DFT results

With G0W0@PBE, we obtain for KAg2SbS3 [P-1] (on the r2SCAN structure) a calculated Eg^dir of 2.66 eV. With revPBE+D3, we obtain for ordered Ba0.6Sr0.4TiO3 [C2/m, monoclinic] an electronic contribution to the dielectric constant of 6.47. With r2SCAN+D4, we obtain for Zn2SiO4 [R-3] an atomic volume of 12.3 Å^3/atom. In the lab, it shows a volume of 12.52 Å³/atom (diffraction). Calculations on Cd2Sb2Sr [P-3m1, trigonal] with r2SCAN0 yield a formation energy from the elements of -0.74 eV per atom. With optB86b-vdW, we obtain for portlandite (slaked lime) an atomic volume of 10.7 Å^3/atom. As measured, it has a volume of 10.97 Å³/atom (298 K, diffraction). Calculations on NaO3Os [Pnma, orthorhombic] with HSE06 yield a calculated Eg^dir of 1.78 eV. Experimentally, it has a band gap of 0.1 eV (extrapolated to 0 K, by optical conductivity). With HSEsol, we obtain for zinc aluminate spinel a lattice parameter a of 8.025 Å. Measurements on ZnAl2O4 (Fd-3m) find a = 8.082 Å (powder X-ray diffraction). With PBEsol, we obtain for rock-salt PbTe [Fm-3m] a longitudinal acoustic velocity (vL) of 3.13 km/s, a vT of 1.81 km/s and a TD of 175 K. Measurements on it find a longitudinal speed of sound of 2900 m/s (NaCl type), a transverse speed of sound of 1610 m/s, or 1.61 km/s (300 K, ultrasonic pulse-echo) and a Debye temperature of 130 K (calorimetric, average over 20-260 K). Calculations on TbFeO3 [Pnma] with r2SCAN0 (remark: in its own antiferromagnetic order; 4f moments left out) yield a net magnetization of 0.00 μB per atom. With r2SCANh, we obtain for CaO5Te2 [P21/c, monoclinic] an atomic volume of 17.0 Å^3/atom. Measurements on it find a volume of 16.87 Å³/atom (293 K, diffraction). With r2SCAN, we obtain for KTO [Pm-3m, cubic] a highest Γ phonon frequency (with NAC) of 807 cm⁻¹. With vdW-DF3-opt2, we obtain for orthorhombic silicon phosphide a lattice parameter a of 3.524 Å, a cell parameter along the b axis of 20.567 Å and a c-axis lattice parameter of 13.473 Å. Experimentally, it has a = 3.526, b = 20.563, c = 13.666 Å (single crystal, 293 K, single-crystal X-ray diffraction, on the paper's own axes). With HSE06, we obtain for Mn2Mo3O8 [P63mc] (on the r2SCAN+U structure) a calculated E_gap of 2.61 eV. Calculations on sodium aluminum fluoride [P21/c, monoclinic] with r2SCAN0 yield a formation energy from the elements of -3.49 eV per atom. Measurements on it find a formation enthalpy of -3297 kJ/mol (cryolite, monoclinic, 298 K). With vdW-DF3-opt2, we obtain for lithium metagermanate [Cmc21, orthorhombic] an atomic volume of 10.7 Å^3/atom. In the lab, Li2GeO3 (Cmc21) shows a volume of 10.66 Å³/atom (diffraction). With DD-r2SCANH with spin-orbit coupling, we obtain for N8Si5Sr2 [Pmn21, orthorhombic] (structure from r2SCAN relaxation) a calculated Eg^dir of 5.40 eV. When it is measured, the optical gap is 4.4 eV (approximate, reflection spectrum).